rhombohedral BaRhPd$_{7}$Bi$_{24}$ (R3, no. 146) | r2SCAN+rVV10 | magnetization M 0.00 μ_B/atom
triclinic Bi$_{8}$In$_{3}$IrTa$_{3}$AsO$_{28}$ (P1, no. 1) | DFT-HSE06 | magnetization M 0.00 μ_B/atom
CaSc4O6 (C2/m) | DFT-r2SCAN | crystallographic density D$_{x}$ 4.13 g/cm3 | energy relative to the most stable decomposition products 33 meV/atom | cohesive energy (E$_{coh}$) 6.69 eV atom⁻¹ | density of states at the Fermi level 0.16 per eV per atom
tetragonal Mg$_{2}$CdZnO$_{4}$ (I-42m, no. 121) | DFT-HSE06 | volume 12.8 Å3/atom
trigonal HfZr$_{2}$TiFe$_{6}$Al$_{2}$ (P3m1, no. 156) | DFT-r2SCAN | K$_{0}$ 135 GPa
hexagonal TaWCuAl$_{3}$ (P6$_{3}$mc, no. 186) | r2SCAN, from the Fermi surface | directionally averaged Drude plasma energy 3.25 eV
SrHfGe2O7 (C2), (100) surface | r2SCAN+rVV10 (remark: a learned potential puts a cut that couldn't be used 0.12 J/m² lower) | semilocal EA 3.64 eV | depth of the valence band maximum below the vacuum level in semilocal DFT 8.15 eV
tetragonal CuZnGeO$_{4}$ (P4$_{1}$22, no. 91) | r2SCANh | calculated band gap 2.56 eV
orthorhombic KB$_{4}$CN$_{3}$ (Cmcm, no. 63), neutral N monovacancy (VN), N-rich | DFT-r2SCAN | energy of formation 7.22 eV
ferberite (FeWO4) (P2/c) | DFT-r2SCAN | volume 11.0 Å3/atom; vs experiment: volume 11.13 Å³/atom (diffraction)
orthorhombic RhBi$_{4}$ (Fddd, no. 70) | r2SCAN+rVV10 | K$_{0}$ 29 GPa
orthorhombic NiPd$_{2}$Si$_{3}$ (Pnma, no. 62), no spin | DFT-r2SCAN | crystallographic density D$_{x}$ 7.10 g/cm3 | cohesive energy (E$_{coh}$) 4.95 eV atom⁻¹ | density of states at the Fermi level 0.263 per eV per atom
orthorhombic SnSO$_{4}$ (Pnma, no. 62) | r2SCAN+rVV10 | volume 13.7 Å3/atom; vs experiment: volume 13.87 Å³/atom (diffraction)
monoclinic SrBi$_{2}$O$_{4}$ (C2/m, no. 12) | r2SCAN+U | crystallographic density D$_{x}$ 6.71 g/cm3 | energy relative to the most stable decomposition products 44 meV/atom
La2Ga4O9 (Pnma) | r2SCANh | volume 12.9 Å3/atom
tetragonal Ge$_{7}$Se$_{12}$Cl$_{4}$ (001) surface (P-4, no. 81) | HSE06, as a correction to r2SCAN+rVV10 | IP (HSE06, most stable facet) 7.01 eV | EA (HSE06) 4.45 eV